- Ge3 Pt4 Si1 in Pm, at 6 GPa: LDA DOS within ~0.2 eV of EF 0.239 states/eV per atom
- GeBiSbTe4, sheet, +2% uniaxial strain in its plane, at right angles to a shortest lattice vector, other dimensions held: GGA-PBE average nearest-neighbor distance 3.010 angstrom, z_max − z_min of the atomic positions 11.13 angstrom, shortest Te–neighbor distance in the first coordination shell 2.850 angstrom, longest Te–X distance (X = first-shell neighbor) 3.329 angstrom
- NaGaSe2 in I4/mcm: PET-OMat-S (machine-learned potential) formation energy from the elements -0.84 eV/atom
- Mg1 O2 Zn1 in P3m1: MACE-MPA-0 (machine-learned potential) ΔE (vs. Amm2 phase) -33.95 meV/atom
- Ge1 Si3 in Fmm2, -1.5% uniaxial strain along [001]: GGA-PBE volume per atom 22.3 Å^3/atom
- half-Heusler MgCuSb in F-43m, +0.75% biaxial strain in the (001) plane: GGA-PBEsol (remark: without LO-TO splitting) highest-frequency Γ mode without LO–TO splitting 220 cm^-1
- Ge1 N4 O2 Si1 Ti2 in P1, -1% biaxial strain in the (001) plane: GGA-PBE effective mass of electrons 2.94 mₑ
- Hf1 Li2 O6 W1 in R3, -3% uniaxial strain along [0001]: PW91 theoretical energy gap 3.06 eV
- Ba1 Mn1 S3 in P6₃/mmc, spins ferromagnetic: HSE total magnetic moment per atom 0.60 Bohr magnetons per atom
- Hf1 Si4 Ti1 Zr2 in Pmm2: PET-MAD-S 1.6 (machine-learned potential) frequency of the lowest Γ-point optical mode (negative values denote imaginary frequencies) -30.48 cm^-1
- Na2 O3 Pt1 in Fddd, -2% biaxial strain in the (001) plane: HSE06@PBE theoretical minimum direct energy gap 3.309 eV
- Co3 O6 Te1 in R3: r²SCAN (remark: not the ground state) volume per atom 10.7 Å^3/atom [experimental value: Co3 O6 Te1 (C2/c): volume = 11.28 Å³/atom (292 K, diffraction)]